Simulation summary

* B2 MnNi (Pm-3m): PBEsol+SOC magnetic moment per atom 2.15 μB per atom
* D023 MnPd3 (I4/mmm): r2SCAN meta-GGA magnetic moment per atom 1.26 μB per atom
* Mn-Ga compound MnGa2 (P4/mmm, No. 123): DFT (PBEsol) magnetic moment per atom 0.40 μB per atom
* L10 iron platinum (P4/mmm, No. 123): HSE03 magnetic moment per atom 1.80 μB per atom [observed: net moment 1.7 μB/atom]
* Co3Ni2Cu2 (R3m), at 9 GPa: MS-B86bl magnetic moment per atom 0.92 μB per atom
* iron silicide Fe5Si (P-62m, No. 189): r2SCAN meta-GGA magnetic moment per atom 2.13 μB per atom
* BaFeSeO6 (C2, No. 5), ↑↓↑↓ spin order: HSE06 hybrid DFT magnetic moment per atom 0.00 μB per atom
* manganese iridium rhodium selenide Mn3IrRhSe8 (Cm, No. 8), under 4 GPa: r2SCAN meta-GGA (remark: not the ground state) magnetic moment per atom 0.81 μB per atom
* Ni2AuZn (P4/mmm), at 7.5 GPa: MVS magnetic moment per atom 0.16 μB per atom
* Fe-Al-Sn compound Fe14AlSn (Cmmm, No. 65): HSE06 hybrid DFT magnetic moment per atom 2.37 μB per atom
* iron manganese selenide FeMnSe3 (Cmc2_1, No. 36): DFT (PBEsol) magnetic moment per atom 0.43 μB per atom
* Fe6Cu3PdNi2 (P4/mmm): DFT (PBEsol) magnetic moment per atom 1.46 μB per atom